1. CrB-type vanadium monoboride (space group Cmcm), (131) surface: DFT (r2SCAN) work function φ 3.79 eV
2. CuTiN2 (space group P63/mmc): DFT (r2SCAN) magnetic moment per atom 0.21 μ_B/atom
3. orthorhombic ThCaSi2 (space group Pmmn), (001) surface: r2SCAN+rVV10 work function φ 2.20 eV
4. LiCd7PdRh15O32 (space group Cm): DFT (r2SCAN) density 7.27 g cm⁻³, energy relative to competing phases 9 meV per atom, cohesive energy E_c 4.35 eV per atom
5. Sr3GaN3 (space group P63/m): the study of doping limits (r2SCAN, against HSE06's band edges) E_F − E_V at the p-type doping limit 1.01 eV, E_C − E_F at the n-type doping limit -1.60 eV
6. rhombohedral TaInHg2O6 (space group R-3): r2SCAN+rVV10 formation energy per atom -1.74 eV per atom
7. Ir6Sn5SiB (space group P-62m): DFT (r2SCAN) calculated bandgap energy 0.00 eV
8. cubic InCu2Nd (space group Fm-3m), (110) surface: RPBE RPBE-calculated hydrogen adsorption energy ΔE_H* -0.63 eV, RPBE-calculated adsorption energy E_ads for CH3 0.44 eV, RPBE adsorption energy of H relative to that of CH3 -1.07 eV
9. Ca2LaPtGe2 (space group Pnma): DFT (r2SCAN) density 5.98 g cm⁻³, cohesive energy E_c 4.49 eV per atom, DOS(E_F) 0.395 per eV per atom
10. LiBeP (space group P4/nmm): r2SCAN+rVV10 mean atomic volume 12.9 Å³ per atom [measured: volume = 13.15 Å³/atom (diffraction)]
11. KCo3O6 (space group P-31m): r2SCAN+U magnetic moment per atom 0.00 μ_B/atom
12. hexagonal AuBaAs (space group P63/mmc): hybrid DFT (HSE06) calculated bandgap energy 0.00 eV
13. tetragonal Ni2RaAs2 (space group I4/mmm), (001) surface, ISPIN = 1: DFT (r2SCAN) surface energy 0.70 J m⁻²
14. tetragonal Hf2Te (space group I4/mmm): r2SCAN+rVV10 density 12.46 g cm⁻³, energy relative to competing phases 212 meV per atom, cohesive energy E_c 5.67 eV per atom, DOS(E_F) 0.60 per eV per atom
15. orthorhombic AlGa4As5 (space group Cmc21): r2SCAN+rVV10 density 5.01 g cm⁻³, energy relative to competing phases 7 meV per atom, cohesive energy E_c 3.58 eV per atom
16. Zn(aminopyrazine)(pyrazine)SiF6 at −1% strain: our DFT code (rVV10) free diameter of the channel bottleneck 3.06 Å, binding energy of CO2 55.4 kJ mol⁻¹, binding energy of C2H2 61.0 kJ mol⁻¹, magnitude of the Xe adsorption energy 46.3 kJ mol⁻¹
17. monoclinic Zr11Te8 (space group P2/m): r2SCAN+rVV10 density 6.56 g cm⁻³, energy relative to competing phases 46 meV per atom, cohesive energy E_c 5.41 eV per atom, DOS(E_F) 0.50 per eV per atom
18. Mg-doped GaAs (10^20 cm⁻³) grown at 400 °C with an anion share of 0.65: VASP (PBEsol with hybrid band edges) (remark: in holes, at the solubility limit) log10 of the doping limit per cubic centimeter 16.83
19. MgO: MgO with 2 B and 1 H added, and 3 Mg removed, in charge state −2, structure e79d63: our DFT code (PBEsol) total energy change from the initial state 0.52 eV
20. Hg3Se2F2 (space group I213): r2SCAN+rVV10 magnetic moment per atom 0.00 μ_B/atom
21. trigonal SiBS3 (space group P-3): DD-r2SCANH excess of the smallest direct bandgap over the fundamental bandgap at the DD-r2SCANH level 0.44 eV
22. Mg-doped AlN (10^16 cm⁻³) grown at 1400 °C with an anion share of 0.74: VASP (PBEsol with hybrid band edges) acceptor level E_A 1.22 eV
23. tetragonal BeCr (space group P4/mmm), (101) surface, ISPIN = 1: DFT-PBE surface energy 2.71 J m⁻²
24. LaYNiI (space group Pnma): r2SCAN+rVV10 mean atomic volume 28.5 Å³ per atom